Calculated properties

CaSc2ZrO6 (space group I-42m, no. 121) | GGA-PBEsol | computed minimum direct band gap: 2.668 eV
InS (space group R3m, no. 160), at 1.5 GPa | HSE06@PBE | computed minimum direct band gap: 1.387 eV [experiment: InS (Pnnm) at ambient pressure: smallest direct gap = 2.44 eV (single crystal, 300 K, optical measurements)]
Cd3SSeTe (space group P3m1) | PW91 (remark: doubtful: the gap is so narrow that the bands may be crossed or inverted) | computed minimum direct band gap: 0.018 eV
AgCd2CCl (space group P4/mmm, no. 123), +2.25% shear strain between [100] and [001] | PW91 | computed minimum direct band gap: 0.685 eV
Ca2BiTaO6 (space group I4/m, no. 87), at 10 GPa | HSE06@PBE | computed minimum direct band gap: 3.554 eV
NiPS3 (space group C2/m, no. 12), +2.25% shear strain between [100] and [010] | PBE+D3(BJ) | computed minimum direct band gap: 0.713 eV [experiment: NiPS3 (C2/m): optical gap = 1.8 eV (roughly, the onset of absorption above weak d–d peaks, between 10 and 400 K, by spectroscopic ellipsometry, on a single crystal)]
Pb5Se3Te2 (space group C2/m, no. 12), -2.4% biaxial strain in the (0001) plane | r2SCAN0 | computed minimum direct band gap: 1.580 eV
PbSi2N4 (space group Cc, no. 9) | HSE | computed minimum direct band gap: 2.473 eV
Na2TiWO6 (space group R3, no. 146) | HSE03 | computed minimum direct band gap: 3.294 eV
α-CaAlF5 (space group C2/c, no. 15), +4.5% shear strain between [001] and [010] | PBE0@PBE | computed minimum direct band gap: 10.17 eV
InGaTe2 (space group R3m, no. 160) | PBE+D3 | computed minimum direct band gap: 0.163 eV
Ga3AlN4 (space group Pm, no. 6), -2% biaxial strain in the (001) plane | HSE06@PBE | computed minimum direct band gap: 3.910 eV [experiment: Ga3AlN4 (alloy, P63mc): band gap = 3.95 eV (film, 106 nm, 300 K, spectroscopic ellipsometry)]